Computed values

Calculations on CaFe2O4-type SrY2O4 with TASK yield a theoretical band gap of 5.32 eV. Experiment gives it a band gap of 6.1 eV (vacuum-ultraviolet reflectance).
Calculations on the (110) surface of ordered CdTe0.25S0.75 (space group P-43m) with r2SCAN+rVV10 yield a surface energy of 0.47 J/m².
Calculations on Ga4GeSb2Se (space group I-42m) with Boltzmann equation in r2SCAN+rVV10 yield a share of the lattice thermal conductivity that is tunnelling between modes at 300 K by the Boltzmann equation in r2SCAN of 1.15 %, a ratio of the best direction's lattice thermal conductivity to the worst's at 300 K by the Boltzmann equation in r2SCAN of 1.09, a lattice thermal conductivity in its worst direction at 300 K by the Boltzmann equation in r2SCAN of 9.35 W/(m K), a mean width of the phonons, as a share of their frequency, at 300 K by the Boltzmann equation in r2SCAN of 0.86 % and a mean lattice thermal conductivity at 300 K by the Boltzmann equation in r2SCAN of 9.93 W/(m K).
With HSE, we obtain for Er2Te4O11 (space group C2/c) (remark: 4f moments left out) a net magnetic moment of 0.00 μB per atom.
With r2SCAN+rVV10, we obtain for ZnAlPSe (space group Pca2_1) a formation energy of -0.77 eV per atom.
With r²SCAN, we obtain for LiTbS2 (space group R-3m) a formation energy of -2.12 eV per atom.
With r²SCAN, we obtain for Li2MgIn (space group Fm-3m) a width of the hyperbolic range of photon energy of 0.00 eV, a chroma C* of 11, a lightness L* of 86, a redness a* of -9, a yellowness b* of -6 and a least plasma energy over polarisations of 6.72 eV.
With r²SCAN, we obtain for CuGeAsTe (space group Pca2_1) a shear modulus of 31 GPa and a Young's modulus of 80 GPa.
With r²SCAN, we obtain for hcp Sc a net magnetic moment of 0.68 μB per atom.
Calculations on the (001) surface of Cu2Al2SeS3 (space group C2) with r²SCAN yield a surface energy of 0.56 J/m².
Calculations on the (081) surface of Zr5Cu6 (space group Cmmm) with r²SCAN yield a surface energy of 1.64 J/m².
Calculations on the (010) surface of Pd3AgBi (space group P2_1/m) with GGA-PBEsol yield a surface energy of 1.11 J/m².
Calculations on Sc2BiO (space group P4/nmm) with isotropic Eliashberg theory in r2SCAN yield a superconducting temperature by isotropic Eliashberg theory of 0.2 K.
With r2SCAN+U, we obtain for Ca6YMn(BO3)6 (space group P-1) a formation energy of -3.10 eV per atom.
Calculations on CaHf4O9 (space group C2/m) with r²SCAN yield a formation energy of -3.63 eV per atom.
With r²SCAN, we obtain for chalcopyrite BeSiAs2 a density of 4.10 g/cm³, an energy above competing phases of -118 meV/atom and a cohesive energy of 3.85 eV/atom.
Calculations on AuSb (space group P6_3/mmc) with r²SCAN yield a spin polarisation of the current, negative for the minority spin of 0.00 %, a lowest plasma frequency of any direction of 7.78 eV, a highest plasma frequency of any direction of 8.41 eV, a resistivity times mean free path of 9.6 10⁻¹⁶ Ω m², a resistivity times mean free path, along the best axis of 8.6 10⁻¹⁶ Ω m² and a resistivity times mean free path, along the worst axis of 10.2 10⁻¹⁶ Ω m².
With r²SCAN, we obtain for Ag5InSn (space group P2_1/m) a shear modulus of 27 GPa and a Young's modulus of 73 GPa.
Calculations on La2MgN2 (space group I4/mmm) with r2SCAN, for the best-conducting or the mean polarisation (remark: above a zero of ε1 at 2.78 eV that is too damped to count) yield an energy of the lowest plasmon for the best-conducting or the mean polarisation of 9.55 eV.
With r²SCAN, we obtain for PbPr2S4 (space group I-42d) an electron-phonon coupling λ with 0.1 electrons per atom in r2SCAN of 1.33, a logarithmic mean energy of the phonons that couple with 0.1 electrons per atom in r2SCAN of 8.0 meV, a superconducting temperature by anisotropic theory with 0.1 electrons per atom in r2SCAN of 10.0 K and a superconducting temperature with 0.1 electrons per atom in r2SCAN of 9.8 K.
With r2SCAN+U, we obtain for GaV3O9 (space group C2/m) a net magnetic moment of 0.00 μB per atom.
Calculations on Fe4Ta2O9 (space group Cc) with r2SCAN+U yield a volume of 11.3 Å³ per atom.
With r²SCAN, we obtain for MnAl2O4 (space group Imma) a depth of absorption at 30.4 nm by TDDFT of 17.8 nm, a depth of absorption at 58.4 nm by TDDFT of 6.0 nm, a reflectance at 30.4 nm by TDDFT of 1.25 % and a reflectance at 58.4 nm by TDDFT of 21.2 %.
Calculations on the (331) surface of pyrochlore In2Ge2O7 with r²SCAN (remark: may be polar) yield a surface energy of 1.52 J/m².